First-principles data

With r²SCAN, we obtain for PdSc2O4 (P21/c) a mean atomic volume of 11.9 Å³ per atom.
With r2SCAN+rVV10, we obtain for Al4As2Se3 (#62) a mean atomic volume of 23.1 Å³ per atom.
With r²SCAN, we obtain for Au2RuO3 (Pm) a mean atomic volume of 14.4 Å³ per atom.
Calculations on Al2NTi6 (#139) with r²SCAN yield a mean atomic volume of 15.1 Å³ per atom.
Calculations on Br2Cl4ORu2 (#12) with r2SCAN+rVV10 yield a mean atomic volume of 22.0 Å³ per atom.
With r2SCAN+rVV10, we obtain for PdCu2Bi (P3) a mean atomic volume of 17.0 Å³ per atom.
Calculations on Ag9As5Zr2 (#11) (nonmagnetic calculation) with r2SCAN+rVV10 yield a mean atomic volume of 18.4 Å³ per atom.
Calculations on NiO4Si (#63) with r2SCAN+U yield a mean atomic volume of 9.8 Å³ per atom.
Calculations on Ni3O11Sr6 (#71) with r²SCAN yield a mean atomic volume of 13.3 Å³ per atom.
With r2SCAN+rVV10, we obtain for AuBi4NiSn2 (#12) a mean atomic volume of 27.6 Å³ per atom.
Calculations on B2MnNb2 (#127) with r²SCAN yield a mean atomic volume of 11.5 Å³ per atom.
Calculations on Cs4(CN)I3 (Cm) with r²SCAN yield a mean atomic volume of 41.4 Å³ per atom.
With r2SCAN+rVV10, we obtain for CCl6Ho (#176) a mean atomic volume of 31.5 Å³ per atom.
With r2SCAN+U, we obtain for Li4Mn3V(PO4)4 (Pm) a mean atomic volume of 10.7 Å³ per atom.
With vdW-DF3-opt2, we obtain for SbSeTe (#12) a mean atomic volume of 29.9 Å³ per atom.
Calculations on Ag15CrCs48Te16 (#107) with r²SCAN yield a mean atomic volume of 54.0 Å³ per atom.
With r2SCAN+U, we obtain for KCuFeO2F2 (P4/nmm) a mean atomic volume of 12.9 Å³ per atom.
With r²SCAN, we obtain for AlCrFe (#129) a mean atomic volume of 12.9 Å³ per atom.
With PBEsol, we obtain for OsSb2Sc3Zr3 (#189) a mean atomic volume of 21.6 Å³ per atom.
With r²SCAN, we obtain for BaCaO6Zr2 (#146) a mean atomic volume of 14.1 Å³ per atom.
Calculations on Cr5Ta2TiV (#44) with r²SCAN yield a mean atomic volume of 13.7 Å³ per atom.
Calculations on Co3TiS5 (Cm) with r2SCAN+rVV10 yield a mean atomic volume of 17.8 Å³ per atom.
Calculations on GeNaTm (#62) with r²SCAN yield a mean atomic volume of 25.5 Å³ per atom.
Measurements on Mn3V2O8 (Cmce) find a volume of 11.96 Å³/atom (153 K, diffraction). With r2SCAN+U, we obtain for Mn3V2O8 (Cmce) a mean atomic volume of 11.9 Å³ per atom.